Calculated properties

Compound; Space group; System; Method; Remark; Result; experiment
orthorhombic CdZnO2; Pmc21, no. 26; (010)-plane biaxial strain: +0.75%; GGA-PBE; doubtful: so small a gap may close between the k-points; calculated E_gap 0.1 eV; -
monoclinic Ge5Si9; Cm, no. 8; -; PET-MAD-S 1.6 (machine-learned potential); -; E_form 0.0 eV/atom; -
tetragonal MgHgI4; P-4m2, no. 115; (001)-plane biaxial strain: -0.75%; HSE06@PBE; -; calculated E_gap 2.7 eV; -
rhombohedral Zn2TiGeO6; R3, no. 146; -; GGA-PBEsol; -; "ρ_calc 5.839 g/cm3; average nearest-neighbor distance ⟨dNN⟩ 1.902 angstrom; unit-cell parameter a 5.053 angstrom; c-axis lattice parameter 13.40 angstrom; average distance from the Ti site to its 6 nearest neighbors 1.976 angstrom"; -
rhombohedral GaAlO3; R3c, no. 161; -; LAK; -; mean atomic volume 9 Å3/atom; -
monoclinic WMoSe2Te2; P21/m, no. 11; (001)-plane biaxial strain: +0.8%; PBE+D3(BJ); -; "unit-cell parameter a 6.142 angstrom; b 3.390 angstrom; c-axis lattice parameter 13.31 angstrom; ρ_calc 8.363 g/cm3; average nearest-neighbor distance ⟨dNN⟩ 2.627 angstrom; d_min(Se–first shell) 2.519 angstrom"; -
Ti4CN3; C2/m; -1% biaxial strain in the (010) plane; MACE-MPA-0 (machine-learned potential); -; mean atomic volume 10 Å3/atom; -
Sb2SeTe2; -; sheet; r²SCAN; -; electron affinity χ 4.3 eV; -
ZrNbF6; Fm-3m; +1.5% biaxial strain in the (001) plane; GGA-PBEsol; -; "average DOS within approximately ±0.2 eV of the Fermi level 1.027 states/eV per atom; total energy per atom referenced to zero strain 6.028 meV atom⁻¹; average of the two in-plane principal stresses (tension taken as positive) 3.889 GPa"; -
L10 CoPt; P4/mmm, no. 123; -; CHGNet 0.3.0 (machine-learned potential); -; lowest ω_opt(Γ) (< 0 if imaginary) 79.08 cm-1; -
cubic HfC; Fm-3m, no. 225; lattice fixed to that of TiC; GGA-PBEsol; -; average DOS within approximately ±0.2 eV of the Fermi level 0.122 states/eV per atom; -
SbNbSe4; -; sheet, +0.75% biaxial strain in its plane; RPBE; -; workfunction 5.3 eV; -
cubic AgAl5S8; F-43m, no. 216; -; GGA-PBE; -; mean atomic volume 19 Å3/atom; -
delafossite CuInO2; -; -; GGA-PBEsol; without LO-TO splitting; highest-frequency Γ mode without LO–TO splitting 656 cm-1; highest zone-centre phonon = 678 cm⁻¹ (3-layer polytype, powder, Raman)
tetragonal Ga2PAs; P-4m2, no. 115; lattice fixed to that of In2PAs; GGA-PBE; -; lowest ω_opt(Γ) (< 0 if imaginary) 88.35 cm-1; -
orthorhombic BaSrRu2O6; Imm2, no. 44; -; MACE-MPA-0 (machine-learned potential); -; mean atomic volume 13 Å3/atom; -